Computed values

ordered InP0.4As0.6 (#119)
functional: DFT-HSE06
calculated smallest direct gap: 0.713 eV
experiment: InP0.4As0.6 (alloy, F-43m): band gap 0.79 eV (film, 77 K, photoluminescence)

barium manganese tungstate (Ba2MnWO6) (#139), Mo_{W} center, 1-in-4 replacement
functional: mBEEF
remark: not the ground state
net spin moment of the cell: 20 μB
largest spin moment on one atom: 4.478 μB

MoNi2Si3 (R3m), (11-20) surface, 5.6 Å film
functional: DFT-r2SCAN
mean distance to the nearest neighbour: 2.299 Å
distance between the film's outermost nuclei: 3.977 Å
shortest distance between two atoms: 2.239 Å

ordered Cd0.2Zn0.8S0.4Te0.6 (#8)
functional: WC
remark: doubtful
hole mass (harmonic mean over directions): 0.214 m_e

ordered HfPtSe1.5Te2.5 (#8)
functional: r²SCAN+rVV10
lattice constant a: 25.21 Å
lattice constant b: 3.887 Å
lattice constant c: 6.724 Å
β of the conventional cell: 105.3 °

Ca3Cu2Ni2As4 (P-3m1), La substituting for Ca (next to 6 As and 6 Cu), 1 in 9
functional: DFT-r2SCAN
lattice constant a: 4.057 Å
lattice constant c: 14.77 Å
mean distance from the doped site to its 12 nearest neighbours: 3.142 Å
change in volume per atom: 0.766 %

Ba2Bi2S5 (#12), neutral H_{i} center, 36-site supercell
functional: DFT-r2SCAN
largest shift of a host atom: 0.184 Å

CuCdGaS3 (#8), (010) surface, 3.8 Å thick
functional: DFT-HSE06
ionization potential: 6.03 eV

MgScGa (#62), (001) surface, 4.1 Å thick
functional: DFT (LDA)
remark: doubtful: it includes the strain energy of another functional's geometry
surface energy: 1.33 J/m²

Cs2ZnSnTe4 (#121)
functional: DFT-HSE06
elastic constant C44: 6.55 GPa
Poisson's ratio (Hill average): 0.267
longitudinal speed of sound in a polycrystal: 2.267 km/s
transverse speed of sound in a polycrystal: 1.279 km/s
elastic Debye temperature: 124.3 K

PtAu (#65), (100) surface, 5.6 Å thick
functional: HSEsol
remark: doubtful: it includes the strain energy of another functional's geometry
surface energy: 2.06 J/m²

MgYCu (#189)
functional: PET-MAD-S 1.6 (machine-learned potential)
volume: 21.3 Å³ per atom

ScCo4Al8 (Immm), Hg substituting for Al (next to 5 Al, 4 Co and 1 Sc), 1 in 16
functional: SOGGA
density of states within about 0.4 eV of the Fermi level: 0.713 states/eV per atom

RhNiCu2 (#166), (11-20) surface, 7.7 Å thick
functional: DFT-HSE06
calculated band gap: 0.00 eV

KAuCl2 (#12), (100) surface, 16.3 Å thick
functional: HISS+SOC
calculated band gap: 5.44 eV

ordered Cd0.25Hg0.75S0.75Se0.25 (#38)
functional: DFT-r2SCAN
remark: doubtful
energy of formation: -0.34 eV per atom

La3Co2Ni4 (#12), Y_{La} center (site 2 of 2), 1-in-9 replacement
functional: DFT-r2SCAN
lattice constant a: 10.71 Å
lattice constant b: 3.964 Å
lattice constant c: 7.995 Å
mean distance from the doped site to its 12 nearest neighbours: 3.036 Å
change in volume per atom: -1.201 %

LaGaOS2 (Pbcm), P substituting for O, 1 in 8
functional: DFT-HSE06
calculated widest gap near the Fermi level: 1.786 eV
calculated gap between filled and empty levels: 1.060 eV
net spin moment of the cell: 1 μB
largest spin moment on one atom: 0.344 μB
experiment: undoped LaGaOS2 (Pbcm): band gap 3.0 eV (diffuse reflectance)

Cs2ZnSnTe2Se2 (#5)
functional: DFT (LDA)
volume: 32.9 Å³ per atom

cadmium polonide (CdPo) (#216), Li_{Cd} center, 1-in-16 replacement
functional: DFT-r2SCAN
lattice constant a: 6.722 Å
mean distance from the doped site to its 4 nearest neighbours: 2.807 Å
change in volume per atom: -1.331 %

TiNbFe4 (#164), (10-10) surface, 4.0 Å thick
functional: PBEsol+SOC
remark: doubtful
surface energy: 3.03 J/m²

Sn3Ge4Si5 (P1), neutral Ge vacancy (site 4 of 4), 24-atom cell
functional: rev-vdW-DF2
density of states within about 0.4 eV of the Fermi level: 0.197 states/eV per atom

HfPd3Al2 (#164)
functional: SevenNet-0 (machine-learned potential)
bulk modulus: 162 GPa

Cu4Sn3Bi (Pmm2), Cd substituting for Bi, 1 in 4
functional: DFT (LDA)
density of states within about 0.4 eV of the Fermi level: 0.341 states/eV per atom